- PtPdCo2Ni2 (Imm2): AM05 average volume per atom 11.9 Å³/atom
- AgPbSeI (R3m): PET-MAD-S 1.6 (machine-learned potential) average volume per atom 29.4 Å³/atom
- tetragonal CdSb2 (I4_122, no. 98), under biaxial strain of -1.5% in the (110) plane: SG4 average volume per atom 29.7 Å³/atom
- zircon-type bismuth vanadate: mBEEF average volume per atom 14.4 Å³/atom; vs observed: volume = 14.63 Å³/atom (diffraction)